{"formula": "Al4AsP2Sb", "sg": "P-42m, tetragonal", "xc": "DFT-PBE", "cell volume per atom [Å^3/atom]": 23.7}
{"formula": "ReS4W", "sg": "P-6m2, hexagonal", "xc": "rVV10", "cell volume per atom [Å^3/atom]": 18.6}
{"formula": "CdMg2O6Zn3", "sg": "R3, rhombohedral", "case": "-1.2% [0001] uniaxial strain", "xc": "DFT-PBEsol", "cell volume per atom [Å^3/atom]": 12.4}
{"formula": "ZrTiO4", "sg": "Pmma", "case": "-3% biaxial strain in the (001) plane", "xc": "AM05", "cell volume per atom [Å^3/atom]": 12.6}
{"formula": "As2In7N2P3", "sg": "Cm, monoclinic", "case": "-1% isotropic strain within the (010) plane", "xc": "DFT-PBEsol", "cell volume per atom [Å^3/atom]": 22.4}
{"formula": "hcp ruthenium metal", "sg": "P63/mmc, hexagonal", "case": "-3% isotropic strain within the (10-10) plane", "xc": "PET-OMAD-S (machine-learned potential)", "cell volume per atom [Å^3/atom]": 12.8, "measured": "unstrained Ru (P63/mmc): volume 13.55 Å³/atom (diffraction)"}
{"formula": "HfO2 (hafnia)", "sg": "Pbcn, orthorhombic", "xc": "PET-MAD-S 1.6 (machine-learned potential)", "cell volume per atom [Å^3/atom]": 12.2, "measured": "HfO2 (P21/c): volume 11.53 Å³/atom (diffraction)"}
{"formula": "CCo2FeSn", "sg": "P4/mmm, tetragonal", "case": "+0.75% isotropic strain within the (001) plane", "xc": "DFT-PBE", "cell volume per atom [Å^3/atom]": 11.6}
{"formula": "Hf2N4TiZr", "sg": "P2/m, monoclinic", "case": "-1.5% isotropic strain within the (001) plane", "xc": "LAK", "cell volume per atom [Å^3/atom]": 11.3}
{"formula": "AlBN2", "sg": "R3m, rhombohedral", "xc": "PET-OMat-S (machine-learned potential)", "cell volume per atom [Å^3/atom]": 8.3}
{"formula": "O6Se2TiZr3", "sg": "Pm, monoclinic", "xc": "DFT-r2SCAN", "cell volume per atom [Å^3/atom]": 15.2}
{"formula": "rock-salt indium(III) antimonide", "sg": "Fm-3m, cubic", "xc": "DFT-r2SCAN", "cell volume per atom [Å^3/atom]": 28.2, "measured": "InSb (F-43m): volume 33.85 Å³/atom (diffraction)"}
{"formula": "BrI5K2Os", "sg": "I4mm, tetragonal", "xc": "RPBE", "cell volume per atom [Å^3/atom]": 43.3}
{"formula": "O8Sn3Zn2", "sg": "P63mc, hexagonal", "case": "-1% isotropic strain within the (0001) plane", "xc": "rigid-ion Morse (force field)", "cell volume per atom [Å^3/atom]": 11.9}
{"formula": "Mg2ZnO3", "sg": "Immm", "case": "-1% biaxial strain in the (010) plane", "xc": "revPBE", "cell volume per atom [Å^3/atom]": 9.9}
{"formula": "Al8MoTi3", "sg": "Amm2, orthorhombic", "xc": "MACE-MPA-0 (machine-learned potential)", "cell volume per atom [Å^3/atom]": 15.6}